DFT results

Al$_{6}$K [Pm$\bar{3}$m, #221] by PET-OMAD-S (machine-learned potential) (remark: without LO-TO splitting) => maximum zone-center phonon frequency (no LO-TO splitting) 518 cm^-1
GaAuSc [P$\bar{6}$2m, #189] by r²SCAN => ρ 9.480 g cm⁻³, average nearest-neighbor distance ⟨d$_{NN}$⟩ 2.737 Å, unit-cell edge length a 7.314 Å, cell parameter along the c axis 3.534 Å, avg. NN distance at the Ga site (10 neighbors) 2.915 Å
Zr4B3C [Pm-3m] by BLYP (remark: doubtful: it includes the strain energy of another functional's geometry) => formation enthalpy -0.55 eV per atom
Pt4Pd5 [I4/mmm], at 2 GPa by mTASK => theoretical VBM–CBM gap 0.00 eV
Ti3MoC3N [R3m], -0.75% biaxial strain in the (10-10) plane by r²SCAN => out-of-plane strain ε$_{⊥}$ for the (10$\bar{1}$0) orientation 0.427 %
LiMnAu2 [Fm-3m], spins up-up-down-down by r²SCAN (remark: doubtful) => E − E(FM start) 19.48 meV per Mn atom
Ruddlesden–Popper Nb$_{2}$SrLi$_{2}$O$_{7}$ [I4/mmm, #139], -0.5% biaxial strain in the (001) plane by PET-MAD-S 1.6 (machine-learned potential) => total energy per atom referenced to zero strain 0.591 meV/atom, average in-plane stress (σ$_{xx}$ + σ$_{yy}$)/2 (tensile > 0) -1.619 GPa
GaCo$_{3}$ [Pm$\bar{3}$m, #221], +1% biaxial strain in the (001) plane by OFR2 => total magnetic moment per atom 1.03 μB per atom
MoTaN [P4/nmm, #129], at 3 GPa by PET-OMat-S (machine-learned potential) => volume per atom 12.4 Å^3/atom; vs observed: MoTaN (P4/nmm) at ambient pressure: volume = 12.34 Å³/atom (diffraction)
VMgO$_{3}$ [Cmcm, #63] by GGA-PBEsol (remark: doubtful) => effective mass of electrons 2.15 mₑ
Zr4FeCu3 [P4/mmm] by r²SCAN => volume per atom 17.1 Å^3/atom
Al$_{8}$Ir [I4/mmm, #139], at 20 GPa by PET-OMat-S (machine-learned potential) => volume per atom 13.6 Å^3/atom
Zr$_{2}$Ba$_{2}$O$_{5}$ [P4/mmm, #123] by r²SCAN => volume per atom 16.3 Å^3/atom
Ni$_{2}$WZrHf$_{2}$Si$_{6}$ [Cm, #8] by SevenNet-0 (machine-learned potential) => softest optical mode frequency at q = 0 (negative if unstable) -32.91 cm^-1
Ca2PtRhSi2 [P21/m] by AM05 => mean density of states in a window of roughly ±0.4 eV centred on E$_{F}$ 0.567 states/eV per atom
barium hexafluoronickelate(IV) [R$\bar{3}$m, #166] by HSE => theoretical VBM–CBM gap 3.97 eV
Zn10SeSTe8 [C222, orthorhombic] by r²SCAN (remark: doubtful: it includes the strain energy of another functional's geometry) => formation enthalpy -0.61 eV per atom
W$_{5}$Ta$_{2}$Cu [Pm, #6], on the lattice of TiTa2W5 by r²SCAN => mean density of states in a window of roughly ±0.2 eV centred on E$_{F}$ 0.534 states/eV per atom
InRu$_{4}$Sc$_{5}$ [P4/mmm, #123] by r2SCAN-L => formation enthalpy -0.59 eV per atom
Zn$_{3}$MgCdO$_{5}$ [P1, #1], +2.4% uniaxial strain along [010], other dimensions held by HSE => theoretical min. direct gap 2.375 eV, total energy per atom referenced to zero strain 4.366 meV/atom, applied uniaxial stress (σ > 0 for tension) 4.763 GPa
Pt$_{6}$CrMo [P4/mmm, #123] by r²SCAN => total magnetic moment per atom 0.58 μB per atom
RhTeBr [P3m1, #156] by LDA => elastic stiffness c33 26.96 GPa, elastic stiffness c44 12.53 GPa, ν$_{H}$ 0.291
Pt$_{6}$IrMn [I4/mmm, #139] by SevenNet-l3i5 (machine-learned potential) => formation enthalpy -0.16 eV per atom
Ni3Al3Si [R-3m] by GGA-PBEsol => mean density of states in a window of roughly ±0.2 eV centred on E$_{F}$ 0.336 states/eV per atom, Voigt–Reuss–Hill shear modulus 83.72 GPa, Young's modulus (Voigt–Reuss–Hill average) 213.8 GPa, elastic stiffness c11 295.3 GPa, elastic stiffness c12 112.9 GPa, elastic stiffness c13 79.80 GPa
C$_{3}$H$_{6}$N$_{10}$Te$_{3}$ [P1, #1], at 2 GPa by r2SCAN+D3(BJ) => volume per atom 11.8 Å^3/atom
Pd$_{5}$Ni$_{5}$Fe$_{2}$ [Pmmm, #47], Pmmm order with 67% unlike pairs by PBEsol+DMFT => largest persistent d-electron local moment in the paramagnet 2.918 Bohr magnetons, largest instantaneous d-electron local moment 3.039 Bohr magnetons
In3AlP2Sb2 [Cm] by PBEsol+D3 => theoretical VBM–CBM gap 0.15 eV
GaMgSScSe2Te [P1] by SG4 (remark: doubtful: it includes the strain energy of another functional's geometry) => formation enthalpy -0.89 eV per atom
Al$_{3}$CuAs$_{2}$S$_{2}$ [P$\bar{4}$m2, #115], on the lattice of CuAl3As2Se2 by DD-RSH-CAM => theoretical VBM–CBM gap 2.19 eV
USAs [P4/nmm, #129] by GGA-PBEsol => total magnetic moment per atom 0.75 μB per atom; vs observed: saturation moment per atom = 0.39 μB (4.2 K, spontaneous moment from easy-axis magnetisation)
Zn$_{4}$MgSTe$_{4}$ [I$\bar{4}$m2, #119], +4.5% uniaxial strain along [110] by LDA => effective mass of electrons 0.10 mₑ
CdMgS$_{2}$ [P3m1, #156] by rSCAN => theoretical min. direct gap 2.451 eV